First-principles data

At the DFT (r2SCAN) level, Y2Re2CSi2 (C2/m) shows a density of electronic states g(E) within roughly 0.2 eV on either side of the Fermi level of 0.521 states/eV per atom.
At the PET-OMat-S (machine-learned potential) level, rhombohedral Ga5NAs3Bi (R3m) (remark: without LO-TO splitting) shows a top zone-centre optical mode of 539 cm⁻¹.
At the SCAN level, cubic Pt7Si (Fm-3m) shows a computed bandgap energy of 0.00 eV.
At the hybrid DFT (HSE06) level, MnGa2Se4 (I-4) (+1% uniaxial strain along [001], other dimensions held) shows a computed bandgap energy of 2.48 eV. When unstrained MnGa2Se4 (I-4) is measured, the band gap is 2.5 eV (single crystal, 298 K, optical absorption edge).